Formation energy: calculated and measured

BaSeO3 (P21/m): calculated: HSE06+D3 -2.042 eV/atom; r²SCAN -2.066 eV/atom; GGA-PBE -1.905 eV/atom; HSE -1.944 eV/atom; GGA-PBEsol -2.002 eV/atom | expt.: -1040.6 kJ/mol, or -2.157 eV/atom (formation enthalpy, single crystal, 298 K)
PbV2O6 (Pnma): calculated: r²SCAN -2.294 eV/atom | expt.: -1842 kJ/mol, or -2.121 eV/atom (formation enthalpy, room-temperature solution calorimetry)
MoF5 (C2/m): calculated: optB88-vdW -2.619 eV/atom; vdW-DF3-opt2 -2.56 eV/atom; rev-vdW-DF2 -2.535 eV/atom; vdW-DF2 -2.721 eV/atom; r²SCAN -2.684 eV/atom | expt.: -1387.4 kJ/mol, or -2.3966 eV/atom (formation enthalpy, monoclinic, 298 K); -1385 kJ/mol, or -2.392 eV/atom (formation enthalpy); -1387 kJ/mol, or -2.396 eV/atom (formation enthalpy, alkaline hydrolysis calorimetry)
B20 OsSi: calculated: PBE0 -0.551 eV/atom; GGA-PBE -0.348 eV/atom; r²SCAN -0.376 eV/atom; SevenNet-0 (machine-learned potential) -0.438 eV/atom; HSE -0.517 eV/atom | expt.: -65.2 kJ/mol, or -0.338 eV/atom (formation enthalpy, 298 K)
Cd(NO3)2·4H2O (Fdd2): calculated: r2SCAN+rVV10 -0.894 eV/atom | expt.: -394.02 kcal/mol for Cd(NO3)2(H2O)4, or -0.81364 eV/atom (formation enthalpy, 298 K)
NaCl-type PuBi: calculated: r²SCAN -0.787 eV/atom; MS1 -0.441 eV/atom; MACE-MPA-0 (machine-learned potential) -0.452 eV/atom; LDA -0.343 eV/atom; r2SCAN+rVV10 -0.713 eV/atom | expt.: -117 kJ/mol, or -0.60631 eV/atom (formation enthalpy, 298 K)
As4S4 (P21/c): calculated: HSE06+D3 -0.107 eV/atom | expt.: -31.8 kJ/mol for AsS, or -0.165 eV/atom (formation enthalpy, α, realgar, 298.15 K)
Yb2Sn2O7 (Fd-3m): calculated: r²SCAN -2.636 eV/atom | expt.: -3008 kJ/mol, or -2.834 eV/atom (formation enthalpy, drop solution calorimetry with the oxides' enthalpies)
PtH14C10O4 (P-1): calculated: r2SCAN+rVV10 -0.319 eV/atom | expt.: -686.9 kJ/mol, or -0.2455 eV/atom (formation enthalpy, 298.15 K, solution reaction calorimetry)
pyrochlore La2Sn2O7: calculated: HSEsol -2.726 eV/atom; HSE -2.636 eV/atom; r2SCAN+rVV10 -2.884 eV/atom; r²SCAN -2.813 eV/atom; LDA -2.888 eV/atom | expt.: -3091 kJ/mol, or -2.912 eV/atom (formation enthalpy, drop solution calorimetry with the oxides' enthalpies)
MnCl2·4H2O (P21/c): calculated: r2SCAN+U+rVV10 -1.215 eV/atom | expt.: -1687.4 kJ/mol for MnCl2(H2O)4, or -1.1659 eV/atom (formation enthalpy, monoclinic); -404 kcal/mol for MnCl2(H2O)4, or -1.17 eV/atom (formation enthalpy)
rhombohedral Ca3SiO5 (R3m): calculated: PBE0 -3.098 eV/atom; GGA-PBE -3.003 eV/atom; GGA-PBEsol -3.099 eV/atom; r2SCAN+rVV10 -3.3 eV/atom; r²SCAN -3.251 eV/atom | expt.: -700.6 kcal/mol, or -3.376 eV/atom (formation enthalpy, hatrurite); -2929 kJ/mol, or -3.3732 eV/atom (formation enthalpy, hatrurite, 298 K)